formula & space group & case & method & remark & volume [Å³ per atom] & experimental value \\
\hline
ZnCdTe2 & P-4m2 & - & PBEsol & doubtful & 31 & - \\
tin monoselenide & P6$_3$/mmc & - & revPBE & - & 29 & SnSe (Fm-3m): volume = 27.27 Å³/atom (diffraction) \\
fluorite-type cobalt disilicide & Fm$\bar{3}$m & -2% biaxial strain parallel to (001) & GFN1-xTB (tight binding) & - & 14 & unstrained CoSi2 (Fm-3m): volume = 12.87 Å³/atom (diffraction) \\
TiSi$_2$O$_6$ & C222 & +1% biaxial strain parallel to (001) & rigid-ion Morse (force field) & - & 16 & - \\
AuCu6 & R-3m & -1% uniaxial strain along [0001] & RPBE & - & 14 & - \\
SrAgAs & P6$_3$/mmc & - & r²SCAN & - & 25 & volume = 24.55 Å³/atom (diffraction) \\
InGaO$_3$ & Cm & -1.6% biaxial strain parallel to (010) & PBEsol & - & 12 & unstrained InGaO3 (P63/mmc): volume = 11.42 Å³/atom (diffraction) \\
ilmenite sodium bismuthate & R$\bar{3}$ & external pressure of 3 GPa & PET-MAD-S 1.6 (machine-learned potential) & - & 14 & NaBiO3 (R-3) at ambient pressure: volume = 14.31 Å³/atom (diffraction) \\
Li$_2$BrCl & P4/mmm & - & r²SCAN & - & 18 & - \\
NaLi$_2$Bi$_3$S$_6$ & C2/m & +3% biaxial strain parallel to (010) & MACE-MPA-0 (machine-learned potential) & - & 24 & - \\
TaWSe$_2$Te$_2$ & P$\bar{6}$m2 & -1% axial strain in the [1$\bar{1}$00] direction & rev-vdW-DF2 & - & 24 & - \\
TaTiSe$_2$Te$_2$ & P3m1 & - & LDA & - & 23 & - \\
CoP6Te2 & P-62m & - & LDA & - & 19 & - \\
LiSb$_3$O$_8$ & P2$_1$/c & external pressure of 9 GPa & PBEsol & - & 11 & LiSb3O8 (P21/c) at ambient pressure: volume = 11.20 Å³/atom (diffraction) \\
W2Mo2Se7Te & Cm & +0.75% biaxial strain in the (100) plane & rVV10 & - & 22 & - \\
rock-salt TiC & Fm-3m & at 7.5 GPa & PBE & - & 10 & TiC (Fm-3m) at ambient pressure: volume = 10.13 Å³/atom (diffraction) \\